DFT results

Crystal & Space group & Case & Functional & Result & expt. \\
\hline
chalcopyrite zinc silicon arsenide & - & carriers: holes & a calculation of masses (PBEsol's bands fitted to HSE06's, with spin-orbit coupling) & direction-averaged hole mass from HSE06 0.37 m_0; smallest eigenvalue of the HSE06 hole effective mass tensor 0.28 m_0; HSE06 hole effective mass along the heaviest direction 0.44 m_0; valence-band DOS effective mass m$_d$* from HSE06 0.35 m_0; assured hole density-of-states effective mass (HSE06) 0.35 m_0; HSE06 hole complexity factor 0.90 & - \\
BaMg$_2$Sb$_2$ & I4/mmm & carriers: holes & a calculation of masses (PBEsol's bands fitted to HSE06's, with spin-orbit coupling) & direction-averaged hole mass from HSE06 0.51 m_0; smallest eigenvalue of the HSE06 hole effective mass tensor 0.20 m_0; HSE06 hole effective mass along the heaviest direction 2.18 m_0; valence-band DOS effective mass m$_d$* from HSE06 1.05 m_0; assured hole density-of-states effective mass (HSE06) 1.05 m_0; HSE06 hole complexity factor 3 & - \\
La$_2$ZnSnO$_6$ & P2$_1$/c & carriers: holes & HSE06 with spin-orbit coupling where it matters, averaged at 300 K & direction-averaged hole mass from HSE06 1.27 m_0 & - \\
tungsten diselenide & P6$_3$/mmc & carriers: holes & a calculation of masses (PBEsol's bands fitted to HSE06's, with spin-orbit coupling) & direction-averaged hole mass from HSE06 0.64 m_0; smallest eigenvalue of the HSE06 hole effective mass tensor 0.55 m_0; HSE06 hole effective mass along the heaviest direction 0.96 m_0; valence-band DOS effective mass m$_d$* from HSE06 0.66 m_0; assured hole density-of-states effective mass (HSE06) 0.66 m_0; HSE06 hole complexity factor 1 & WSe2 (monolayer, P63/mmc): hole mass = 0.45 m_e (monolayer, temperature dependence of Shubnikov-de Haas oscillation amplitude) \\
Ra2ZnN2 & I4/mmm & - & HSE06 with spin-orbit coupling where it matters, averaged at 300 K & direction-averaged hole mass from HSE06 0.81 m_0 & - \\
CaIn$_2$N$_2$ & P6$_3$/mmc & carriers: both & HSE06 with spin-orbit coupling where it matters, averaged at 300 K & direction-averaged hole mass from HSE06 0.46 m_0 & - \\
RaBaZnN$_2$ & P4/nmm & - & HSE06 with spin-orbit coupling where it matters, averaged at 300 K & direction-averaged hole mass from HSE06 0.94 m_0 & - \\